{"compound": "S1 Se1", "space_group": "P1", "system": "(001)-plane biaxial strain: +3%", "method": "rMGGAC", "calculated minimum direct band gap [eV]": 2.854}
{"compound": "Mg3Zn5S6Te2", "space_group": "P3m1", "method": "hybrid DFT (HSE06)", "calculated minimum direct band gap [eV]": 1.389, "hole effective mass (harmonic mean over directions) [m₀]": 0.330}
{"compound": "Ga1 In1 O4 Zn1", "space_group": "R3m", "system": "[11-20], [1-100] shear strain component = +3%", "method": "hybrid DFT (HSE06)", "calculated minimum direct band gap [eV]": 2.964, "E_strain [meV atom⁻¹]": 2.101, "shear stress [GPa]": 1.899, "experiment": "unstrained Ga1 In1 O4 Zn1 (R-3m): band gap = 3.27 eV (powder, optical gap)"}
{"compound": "Sc2In3AlN6", "space_group": "P3m1", "system": "+2.4% biaxial strain in the (0001) plane", "method": "DFT (r2SCAN)", "calculated minimum direct band gap [eV]": 1.805}